Simulation summary

copper tungstate in No. 2, uniaxial [010] strain of +1% | PBE | unit cell dimension a: 4.844 Å | b: 4.989 Å | lattice constant c: 6.025 Å | D_calc: 7.243 g/cm3 | avg. NN distance r_NN: 1.870 Å | d_min(O–first shell): 1.794 Å; vs lab value: CuWO4 (triclinic cuproscheelite, P-1): a = 4.709, b = 5.845, c = 4.884 Å (powder x-ray diffraction, on the paper's own axes); unstrained CuWO4 (P-1): density = 7.5 g/cm³ (298 K)
VOS in No. 65, under 8 GPa | PBEsol | DOS within ~0.2 eV of E_F: 0.560 states/eV per atom | spin polarization near the Fermi level: 31.59 % | largest on-site spin moment: 1.120 μ_B